Computed values

BiSiTe$_{3}$ (P$\bar{3}$1m) by r2SCAN+rVV10 -> formation enthalpy -0.22 eV/atom
Ga2SiSe (I-42d), (102) surface by r²SCAN -> surface formation energy 0.78 J/m^2
NbCu$_{2}$ intermetallic (P6/mmm), (10$\bar{1}$2) facet by r²SCAN -> surface formation energy 2.29 J/m^2
InTeSe (P2$_{1}$/c) by HSE -> computed E$_{gap}$ 1.35 eV
Ra$_{2}$GeS$_{4}$ (Pnma) by HSE -> computed E$_{g}$^dir 3.53 eV
B1 titanium monocarbide, element: C by r²SCAN -> mean screening shift of the C 1s core level -1.39 eV
Fe$_{2}$AlB$_{2}$ MAB phase by r²SCAN -> density 5.88 g/cm^3, formation energy with respect to competing phases 5 meV atom⁻¹, cohesive energy 5.37 eV/atom, total density of states (TDOS) at E$_{F}$ 0.13 per eV per atom
Tm$_{2}$NiSn$_{6}$ intermetallic (Cmmm), (151) facet, treated as non-magnetic by r2SCAN+rVV10 -> E$_{vac}$ − E$_{F}$ 4.28 eV
zirconium manganese germanide ZrMn$_{6}$Ge$_{6}$ (P6/mmm) by r²SCAN -> formation enthalpy -0.28 eV/atom
BeAl2SiN4 (Pc) by diffusion Monte Carlo on cohesion (with LDA's fixed nodes) -> cohesive energy E$_{coh}$ from diffusion quantum Monte Carlo 5.84 eV/atom
cubic potassium hexafluoroaluminate by r2SCAN+rVV10 -> magnetization M 0.00 Bohr magnetons per atom
infinite-layer CaCuO$_{2}$, (201) facet by r²SCAN -> surface formation energy 1.27 J/m^2
euclase (BeAlSiO$_{4}$(OH)) by r2SCAN+rVV10 -> cell volume per atom 8.6 Å³ per atom [lab value: volume = 8.67 Å³/atom (diffraction)]
HgCd4Te5 (I-4) by r2SCAN+rVV10 -> cell volume per atom 34.6 Å³ per atom
Hf$_{4}$BN$_{2}$ (Cmcm) by r²SCAN -> density 13.14 g/cm^3, formation energy with respect to competing phases 57 meV atom⁻¹, cohesive energy 7.22 eV/atom, total density of states (TDOS) at E$_{F}$ 0.28 per eV per atom
orthorhombic perovskite gadolinium orthogallate by r2SCAN, Reuss's bound at 300 K -> r2SCAN Reuss-averaged bulk modulus at 300 K 187.9 GPa
Pt7InSi2 (I4/mmm) by r²SCAN -> K$_{0}$ 223 GPa
Nb$_{3}$MoRu intermetallic (I4mm) by r2SCAN+rVV10 -> formation enthalpy -0.23 eV/atom
η-Ti$_{4}$Ni$_{2}$O by r²SCAN -> magnetization M 0.44 Bohr magnetons per atom
scandium magnesium oxide Sc$_{2}$MgO (R$\bar{3}$m) by r²SCAN -> density 3.13 g/cm^3, formation energy with respect to competing phases 60 meV atom⁻¹, cohesive energy 4.73 eV/atom, total density of states (TDOS) at E$_{F}$ 0.63 per eV per atom
calcium molybdenum oxide Ca$_{3}$MoO$_{6}$ (R$\bar{3}$) by r²SCAN -> formation enthalpy -2.95 eV/atom
LaAu intermetallic (Pnma), (101) facet by r²SCAN -> surface formation energy 0.92 J/m^2
YCu4Al (Cmmm) by r²SCAN -> shear modulus G 55 GPa, Young modulus 144 GPa
strontium magnesium hydride Sr$_{2}$MgH$_{6}$ (P$\bar{3}$m1) by HSE -> computed E$_{g}$^dir 4.16 eV, computed E$_{g}$ (with SOC) 3.72 eV